Simulation summary

SCC-DFTB (tight binding) predicts that 4H-Ag (P63/mmc) (started as P63/mmc) has a density of states within about 0.2 eV of the Fermi level of 0.346 states/eV per atom, a mean Fermi velocity of 11.29 10⁵ m/s and an energy relative to the R-3m structure of -0.82 meV/atom.

PBE gives Sr$_3$NbRu$_2$O$_9$ (Cmmm) (biaxially strained by +1% in the (001) plane) a net moment of 0.18 μB/atom.

PBEsol predicts that MgPb (Pmma) (biaxially strained by -1.5% in the (001) plane) (remark: doubtful) has a density of states within about 0.2 eV of the Fermi level of 0.396 states/eV per atom.

PBE gives CoNi3Si4 (R3) (+4.5% shear strain between [0001] and [11-20]) a calculated band gap of 0.00 eV.

LDA gives YScAlN$_3$ (Imm2) (+3.6% strain along the [001] axis, no transverse cell relaxation) a hole mass (harmonic mean over directions) of 0.393 m_e, an energy relative to the unstrained cell of 18.09 meV/atom and a uniaxial stress, positive in tension of 14.03 GPa.

LDA gives 1T-Sc$_2$CCl$_2$ (remark: doubtful: it includes the strain energy of another functional's geometry) an energy of formation of -1.72 eV/atom.

PET-MAD-S 1.6 (machine-learned potential) gives Na$_2$YTe$_2$F (Cmmm) an energy of formation of -1.93 eV/atom.

MACE-MPA-0 (machine-learned potential) gives WTaSi$_2$ (Pmc2$_1$) a bulk modulus of 216 GPa.

PBE gives KAlF$_4$ (potassium tetrafluoroaluminate) (I-4m2) a calculated smallest direct gap of 6.429 eV.

PBE+D3(BJ) predicts that Al$_2$TeSe (R3m) has a volume of 27.4 Å³/atom.

LDA gives W$_4$Mo$_2$Ir$_3$Ag$_3$ (Pm) a density of states within about 0.4 eV of the Fermi level of 0.664 states/eV per atom.

PBE gives Nb$_3$CN$_2$ (Pmmn) (biaxially strained by -2% in the (001) plane) a density of states within about 0.4 eV of the Fermi level of 0.449 states/eV per atom, an energy relative to the unstrained cell of 15.22 meV/atom and a mean in-plane stress, positive in tension of -11.30 GPa.

r2SCAN gives In4AlGaN6 (Cm) a volume of 13.9 Å³/atom.

rigid-ion Morse (force field) predicts that rutile SnO2 (P42/mnm) (+2.4% shear strain between [100] and [001]) (remark: without LO-TO splitting) has a top optical phonon of 858 cm-1. As measured, unstrained SnO2 (rutile, P42/mnm) has a highest zone-centre phonon of 776 cm⁻¹ (single crystal, B2g, Raman).

PBEsol predicts that GaAlP$_2$ (P-4m2) has a volume of 20.3 Å³/atom.

PBE gives WC-type niobium nitride (P-6m2) a volume of 10.9 Å³/atom. Experimentally, it has a volume of 10.44 Å³/atom (diffraction).